DFT results

| compound | space group | system | functional | remark | result | measured |
|---|---|---|---|---|---|---|
| In<sub>4</sub>AlAs<sub>5</sub> | R3m, no. 160 | - | DFT (PBEsol) | - | bulk modulus B 58 GPa | - |
| HfZrGe<sub>2</sub>O<sub>8</sub> | I-4, no. 82 | neutral Ge vacancy (site 2 of 2), 24-atom simulation cell | DFT (PBE) | - | net spin magnetisation per cell 4 Bohr magnetons | - |
| CoCuAl | F-43m, no. 216 | (110) facet, 3.9-Å-thick slab | DFT (PBEsol) | - | surface formation energy 1.42 J/m^2 | - |
| α-cristobalite GeO2 | P41212 | - | revPBE | - | calculated band gap 3.59 eV | GeO2 (rutile, P42/mnm): band gap 4.68 eV (10 K, optical absorption) |
| AlB2-type hafnium diboride | - | - | MS2 | - | N(E) within ~0.4 eV of E<sub>F</sub> 0.090 states/eV per atom | - |
| hafnium chloronitride | Pmmn, no. 59 | - | PBE+D3(BJ) | - | formation energy from the elements -1.91 eV atom⁻¹ | - |
| cubic scandium(III) fluoride | - | - | DFT (PBE) | - | cell parameter a 4.063 Å; theoretical density 2.524 g cm⁻³; average distance from each atom to its closest neighbor 2.032 Å; average distance from Sc to its 6 nearest neighbors 2.032 Å | a = 4.013 Å (300 K, diffraction), density 2.5 g/cm³ |
| InAlAsP | P3m1, no. 156 | (11-20) facet, 4.1-Å-thick slab | DFT (PBE) | - | calculated band gap 2.03 eV | - |
| In<sub>2</sub>TeSe | Pmn2<sub>1</sub>, no. 31 | - | TPSS | doubtful: it includes the strain energy of another functional's geometry | ΔE<sub>mix</sub> vs. Pnnm InSe and Pnnm InTe 13.43 meV/atom | - |
| K2NiF4-type dipotassium manganese tetrafluoride | - | - | DFT (PBEsol) | - | magnetization M 0.71 μB/atom | - |
| TiAsCl | P3m1, no. 156 | +1% biaxial strain in the (0001) plane | PBE+D3(BJ) | - | cell parameter a 3.492 Å; lattice parameter c 5.870 Å | - |
| beta-indium(II) selenide | P6<sub>3</sub>/mmc, no. 194 | free-standing 2D crystal, 2L | revPBE+D3 | - | electron affinity 4.42 eV | InSe (layered, R3m): electron affinity 4.45 eV (few layers) |
| β-iron tetraphosphide | - | (001) facet, 19.2-Å-thick slab | DFT-LDA | doubtful: it includes the strain energy of another functional's geometry | surface formation energy 1.14 J/m^2 | - |
| MoReS<sub>4</sub> | C2/m, no. 12 | free-standing 2D crystal, 5L | PBE+D3(BJ) | - | WF 4.43 eV | - |
| beta-Ga2O3 | C2/m | (100) surface, 6.0 Å film | HSE06@PBE | - | ionization energy 8.39 eV | - |
| Ga<sub>3</sub>Sc<sub>2</sub>AlN<sub>6</sub> | P31m, no. 157 | - | MACE-MPA-0 (machine-learned potential) | - | elastic tensor component C<sub>44</sub> 62.15 GPa; Poisson's ratio from the Hill-averaged bulk and shear moduli 0.298; longitudinal sound speed in the polycrystalline material 7.143 km/s; transverse elastic wave velocity in the polycrystal 3.834 km/s; θ<sub>D</sub> from the mean sound velocity 551.3 K | - |
| TiSnSSe<sub>3</sub> | P3m1, no. 156 | - | DFT-LDA | - | calculated HOMO-LUMO gap 0.000 eV | - |
| TiSnSe4 | P2/m | sheet, 1 layer | PBE+D3(BJ) | - | average distance from each atom to its closest neighbor 2.600 Å; vertical height h between the lowest and highest atoms 3.180 Å; cell parameter a 3.598 Å; b lattice parameter 6.559 Å | - |
| PbSnSSe | R3m | - | DFT (PBE) | - | cell volume per atom 27.5 Å3/atom | - |
| CdTiCl<sub>6</sub> | - | free-standing 2D crystal | PET-OMat-S (machine-learned potential) | - | formation energy from the elements -1.56 eV atom⁻¹ | - |
| D019 Mg<sub>3</sub>Cd | - | neutral Mg antisite on the Cd site, 24-atom simulation cell | DFT (PBE) | - | N(E) within ~0.4 eV of E<sub>F</sub> 0.344 states/eV per atom | - |
| HfNbC2 | R-3m | (11-20) surface, 4.8 Å film | DFT (PBE) | - | N(E) within ~0.2 eV of E<sub>F</sub> 0.562 states/eV per atom | - |
| Si<sub>3</sub>Ge<sub>2</sub>Sn | Imm2, no. 44 | (100) facet, H-passivated thin film, t = 8.1 Å | DFT (PBE) | - | centre-to-centre vertical distance between the film's highest and lowest atoms other than hydrogen 6.255 Å; closest contact distance among atoms other than hydrogen 2.359 Å | - |
| In5P4As | Imm2 | (100) surface, 8.5 Å film | DFT (PBEsol) | doubtful: it includes the strain energy of another functional's geometry | surface formation energy 0.67 J/m^2 | - |